Simulation summary

- FeOI (P2/c, no. 13): HSE largest spin moment on one atom 3.972 μB
- Ti<sub>2</sub>Cu<sub>3</sub> (I4/mmm, no. 139), ε<sub>biax</sub> = -1% in the (001) plane: GGA-PBEsol lattice constant a 3.060 Å, lattice constant c 14.20 Å, density 7.154 g/cm³, mean distance to the nearest neighbour 2.563 Å, shortest distance from Cu to its first shell of neighbours 2.499 Å, longest distance from Cu to its first shell of neighbours 3.060 Å [measured: unstrained Ti2Cu3 (I4/mmm): a = 3.13, c = 13.95 Å]
- BaYMn<sub>2</sub>O<sub>6</sub> (P4/mmm, no. 123): r²SCAN reflectance at 589 nm 15.73 %, refractive index at 589 nm 1.605, extinction coefficient at 589 nm 0.913, refractive index at 193 nm 2.167, extinction coefficient at 193 nm 0.820
- CsNa5As2 (Immm): LDA lowest optical phonon at the zone centre (negative if imaginary) 27.64 cm⁻¹
- BaMg2Cu3 (P4/mmm): HSE density of states within about 0.2 eV of the Fermi level 0.345 states/eV per atom
- LiCd<sub>2</sub>GaS<sub>4</sub> (I-4, no. 82), ε<sub>biax</sub> = +3% in the (001) plane: r²SCAN electron effective mass 0.23 m_e
- C<sub>8</sub>H<sub>12</sub>Cl<sub>4</sub>N<sub>4</sub>O<sub>2</sub>V<sub>2</sub> (P-1, no. 2), under 2 GPa: HSE06+D3 magnetic moment 0.06 μB/atom
- InSb (Cmcm, no. 63), (010) plane strained biaxially by +1%, remaining dimensions unchanged: PET-MAD-S 1.6 (machine-learned potential) energy relative to the unstrained cell 1.447 meV/atom, mean in-plane stress, positive in tension 0.702 GPa
- PbSn<sub>2</sub>HgS<sub>4</sub> (Cmmm, no. 65): HSE density of states within about 0.2 eV of the Fermi level 0.071 states/eV per atom
- Zr<sub>2</sub>Ti<sub>3</sub>Ge<sub>4</sub> (P2<sub>1</sub>/c, no. 14), ε<sub>biax</sub> = +1.6% in the (001) plane: PET-OMat-S (machine-learned potential) energy relative to the unstrained cell 7.356 meV/atom, mean in-plane stress, positive in tension 4.157 GPa
- Cu<sub>4</sub>SnSb (P4mm, no. 99): r²SCAN lowest optical phonon at the zone centre (negative if imaginary) 79.33 cm⁻¹
- KTlCl<sub>4</sub> (I4<sub>1</sub>/a, no. 88), ε<sub>biax</sub> = +1.5% in the (100) plane: HSE calculated band gap 3.84 eV